Crystal; Space group; System; Functional; Remark; Result; experiment
niobium monoarsenide; I41md; -; HSE; -; volume 17.2 Å³/atom; volume 17.39 Å³/atom (diffraction)
CaCuMnGe2; I-4m2; -; r²SCAN; -; "density 5.555 g/cm³; mean distance to the nearest neighbour 2.634 Å; lattice constant a 4.153 Å; lattice constant c 10.53 Å; mean distance from the Cu site to its 4 nearest neighbours 2.494 Å"; -
tin dibromide; C2/m; +0.75% uniaxial strain along [100]; HSE; -; calculated band gap 2.49 eV; unstrained SnBr2 (Pnma): band gap 3.4 eV (powder, 300 K, diffuse reflectance)
MgSrF2; R-3m; -; HSE; -; "density of states within about 0.2 eV of the Fermi level 0.234 states/eV per atom; mean Fermi velocity 6.338 10⁵ m/s; elastic constant C11 35.03 GPa; elastic constant C12 53.36 GPa; elastic constant C13 29.72 GPa; elastic constant C33 86.65 GPa"; -
In4AlP3As2; R3m; -; PET-MAD-S 1.6 (machine-learned potential); -; bulk modulus 64 GPa; -
B5P2AsBi2; C2; -; r²SCAN; without LO-TO splitting; highest zone-center phonon frequency 727 cm-1; -
TiCoAgCu; P4mm; at 8 GPa; HSEsol; -; calculated band gap 0.00 eV; -
Mg4Sc3Ag; Im-3m; -; SCAN; doubtful: it includes the strain energy of another functional's geometry; energy of mixing from MgSc and MgAg in the Pm-3m structure 65.36 meV/atom; -
La2InGa3Al4; Amm2; +1.6% uniaxial strain along [001]; r²SCAN; -; volume 21.4 Å³/atom; -
NiAuIn4; P4/mmm; -; GGA-PBEsol; -; elastic Debye temperature 223.0 K; -
SrBiAsO6; P312; -; r²SCAN; without LO-TO splitting; highest zone-center phonon frequency 662 cm-1; -
NbCuZn; P-6m2; -; HSE; without LO-TO splitting; highest zone-center phonon frequency 246 cm-1; -
Cs3La3Te2S4; P1; -; DFT-LDA; doubtful: it includes the strain energy of another functional's geometry; energy of mixing from CsLaTe2 and CsLaS2 in the R3m structure 30.09 meV/atom; -
IrGe; Pnma; -; rev-vdW-DF2; -; density of states within about 0.4 eV of the Fermi level 0.547 states/eV per atom; -
SrRhGa6; P4/mmm; -; GGA-PBEsol; -; calculated band gap 0.00 eV; -
IrGaS; Pmn21; -; PET-OMat-S (machine-learned potential); -; "lowest optical phonon at the zone centre (negative if imaginary) 96.60 cm⁻¹; mean lattice thermal conductivity at 300 K 14.37 W/(m K); mean lattice thermal conductivity at 300 K with a single isotope of each element 14.87 W/(m K)"; -
CdTiTa; P4/nmm; -; r²SCAN; -; volume 18.6 Å³/atom; -
Cs2SrCd2S4; C2/m; on the lattice of Cs2SrZn2S4; GGA-PBEsol; -; calculated smallest direct gap 1.973 eV; -
Mg2CdZnO4; P-4m2; +1% biaxial strain in the (001) plane; rMS-RPBEl; -; calculated smallest direct gap 1.558 eV; -
InSi5; P4/mmm; -; GGA-PBEsol; without LO-TO splitting; highest zone-center phonon frequency 356 cm-1; -
Al5Si; Cmmm; -; r²SCAN; -; volume 15.5 Å³/atom; -
tungsten(IV) oxide; Fm-3m; +1% biaxial strain in the (001) plane, other dimensions held; r²SCAN; -; "mean distance to the nearest neighbour 2.137 Å; shortest distance from W to its first shell of neighbours 2.137 Å; longest distance from W to its first shell of neighbours 2.137 Å"; -
CaMgZn; I4mm; -; r²SCAN; -; calculated band gap 0.00 eV; -
LiTaRuGe; F-43m; -; PET-MAD-S 1.6+D3(BJ) (machine-learned potential); -; "lowest optical phonon at the zone centre (negative if imaginary) 174.4 cm⁻¹; mean lattice thermal conductivity at 300 K 15.98 W/(m K); mean lattice thermal conductivity at 300 K with a single isotope of each element 17.25 W/(m K)"; -
Be2SeTe; I-42d; -; HSE; -; calculated band gap 2.90 eV; -
HfZr2Pt3Zn3; Amm2; -; GGA-PBEsol; -; volume 16.9 Å³/atom; -
ZnAl4P4S; R3m; -; r²SCAN; -; hole mass (harmonic mean over directions) 0.467 m_e; -
ScAlN2; C2/m; -; GGA-PBEsol; -; bulk modulus 184 GPa; -
Mg6AgGa; I4/mmm; -; OFR2; -; calculated band gap 0.00 eV; -
copper germanium selenide; P31m; -; HSE; doubtful: it includes the strain energy of another functional's geometry; energy relative to the Imm2 structure 105.9 meV/atom; -
LiCu3; Pm-3m; +3.6% shear strain between [110] and [001]; LAK; -; "energy relative to the unstrained cell 2.529 meV/atom; shear stress 1.990 GPa"; -
Al3P2Sb; P-4m2; -; WC; doubtful: it includes the strain energy of another functional's geometry; formation energy -0.39 eV/atom; -